Simulation summary

Q: What does HSE06 hybrid DFT give for CaYAlTiO6 (Pc)?
A: The calculated band gap Eg is 5.01 eV.

Q: What does r²SCAN+rVV10 give for RhO2 (Pnma, No. 62)?
A: The calculated band gap Eg is 0.00 eV.

Task: estimate the r²SCAN+rVV10 result for the (21-30) surface of LaZn3P3 (P63/mmc).
Answer: surface energy 0.93 J m-2

Task: estimate the r²SCAN+rVV10 result for Sc2Ni3ZnSb3 (P3m1).
Answer: ρ 7.11 g/cm^3, atomization energy per atom 4.39 eV atom⁻¹ and electronic density of states at the Fermi level N(EF) 0.229 per eV per atom

Q: What does optB86b-vdW, with faces that a learned potential relaxed and DFT didn't give for NbTe2 (Cmcm, No. 63)?
A: The formation energy of a 5 nm nanoparticle from MLIP-relaxed slabs (no DFT relaxation) is -0.284 eV atom⁻¹.

Task: estimate the r²SCAN+rVV10 result for HgCd35Te28Se8 (P-4m2).
Answer: volume per atom 33.0 Å^3/atom

Q: What does RPBE give for the CsRbAg2PdTe3 (001) surface (P2_1/m, No. 11)?
A: The DFT-RPBE adsorption energy Ead of molecularly adsorbed O2 is -0.32 eV.

Q: What does r2SCAN meta-GGA give for Sr2TaN3 (C2/c, No. 15)?
A: The volume per atom is 17.8 Å^3/atom.
In the lab, it shows a volume of 17.68 Å³/atom (diffraction).

Task: estimate the r2SCAN meta-GGA result for Sc4MgCu4Zn (P4/m).
Answer: K0 82 GPa

Task: estimate the r²SCAN+rVV10 result for the Ga2Al2GeSb2Te (210) surface (C2, No. 5).
Answer: surface energy 0.76 J m-2

Task: estimate the r2SCAN meta-GGA result for Ni4GaP (Pmc21).
Answer: ρ 8.16 g/cm^3, energy relative to the most stable decomposition products 53 meV atom⁻¹, atomization energy per atom 4.55 eV atom⁻¹ and electronic density of states at the Fermi level N(EF) 0.29 per eV per atom

Q: What does r2SCAN meta-GGA give for TiTaW6Hg (P4/nmm, No. 129)?
A: The K0 is 208 GPa.

Q: What does r2SCAN meta-GGA give for YSc(BO3)2 (R-3, No. 148)?
A: The ρ is 3.83 g/cm^3, the energy relative to the most stable decomposition products is 11 meV atom⁻¹ and the atomization energy per atom is 7.07 eV atom⁻¹.

Task: estimate the r²SCAN+rVV10 result for VW4MnZn6Al12 (Pm, No. 6).
Answer: calculated band gap Eg 0.00 eV

Q: What does r2SCAN meta-GGA give for the AcNiC2 (110) surface (P4/nmm, No. 129) (alternate slab termination, spin-restricted)?
A: The surface energy is 0.67 J m-2.

Q: What does r²SCAN+rVV10 give for CsNi20Sn4Te8 (P4/mmm, No. 123)?
A: The average surface energy of the equilibrium crystal shape is 0.38 J m-2, the area fraction of the dominant facet family in the Wulff shape is 73 % and the elongation ratio of the Wulff shape is 1.